## Ag<sub>9</sub>Au<sub>5</sub> (P3m1), mercury at the gold position (Hg<sub>Au</sub>) (site 4 of 5), 20% Hg-doped
PBEsol results
remark: doubtful
electronic density of states near the Fermi level (within about 0.4 eV): 0.286 states/eV per atom

## (11-20) ordered Ga<sub>0.5</sub>In<sub>0.5</sub>N surface (R-3m), 7.9 Å thin film
PBE+D3(BJ) results
calculated bandgap energy: 0.00 eV
experiment: Ga0.5In0.5N (alloy, wurtzite, P63mc): band gap 1.75 eV (film, 295 K, optical absorption)

## LuAlO<sub>3</sub> (R-3c)
PBEsol results
density: 8.533 g cm⁻³
⟨d<sub>NN</sub>⟩: 1.935 angstrom
unit cell dimension a: 5.205 angstrom
experiment: LuAlO3 (Pnma): density 8.4 g/cm³ (298 K, Ce-activated)

## SnBiSbTe<sub>4</sub> (R3m), neutral antimony monovacancy (V<sub>Sb</sub>), 28-atom supercell, elemental reference states
r2SCAN+rVV10 results
remark: doubtful: it includes the strain energy of another functional's geometry
formation enthalpy: 1.41 eV

## (11-20) NaAuSe surface (P6<sub>3</sub>/mmc), 4.4 Å thin film
revPBE+D3 results
calculated minimum direct band gap: 0.569 eV

## (11-20) Al<sub>2</sub>CS surface (R3m), 6.9 Å thin film
LDA results
electron affinity: 4.01 eV

## Fe2P-type Pt<sub>2</sub>Ge
PBE results
electronic density of states near the Fermi level (within about 0.4 eV): 0.222 states/eV per atom

## NiB (Cmcm)
PBEsol results
electronic density of states near the Fermi level (within about 0.4 eV): 0.310 states/eV per atom

## GaAl<sub>2</sub>As<sub>3</sub> (Cm), neutral arsenic monovacancy (V<sub>As</sub>) (site 3 of 6), cell size N<sub>atoms</sub> = 36
r2SCAN results
calculated largest E<sub>g</sub> near the Fermi energy: 0.759 eV
calculated ε(lowest unoccupied) − ε(highest occupied): 0.000 eV

## CdInGaSe<sub>4</sub> (I-4)
HSE06@PBE results
calculated bandgap energy: 1.81 eV

## Hf4S3Se5, sheet
PBE results
unit cell dimension a: 3.721 angstrom
lattice parameter b: 12.87 angstrom
⟨d<sub>NN</sub>⟩: 2.599 angstrom
height difference Δz between the highest and lowest atoms: 3.310 angstrom
mean interatomic distance between selenium and its 3 nearest neighbouring atoms: 2.685 angstrom

## (0001) Te surface (P3<sub>1</sub>21), 6.0 Å thin film
HSE06 results
calculated bandgap energy: 0.54 eV
experiment: bulk Te (hexagonal, P3121): band gap 0.33 eV

## W2MoSi6 (C2/m)
PBEsol results
V/N: 13.4 Å^3/atom

## (11-20) ordered InAs<sub>0.5</sub>Sb<sub>0.5</sub> surface (P3m1), 6.7 Å thin film
PBE+D3(BJ) results
calculated minimum direct band gap: 1.107 eV
experiment: InAs0.5Sb0.5 (alloy, zinc blende, F-43m): band gap 0.11 eV (film, 5 K, magneto-infrared transmission)

## SbSn<sub>2</sub> (P2)
PBE results
V/N: 28.8 Å^3/atom

## BaTe<sub>2</sub> (I4/mcm), neutral barium monovacancy (V<sub>Ba</sub>), 24-atom host supercell, Ba-rich regime
PBE+D3(BJ) results
remark: doubtful: it includes the strain energy of another functional's geometry
formation enthalpy: 4.82 eV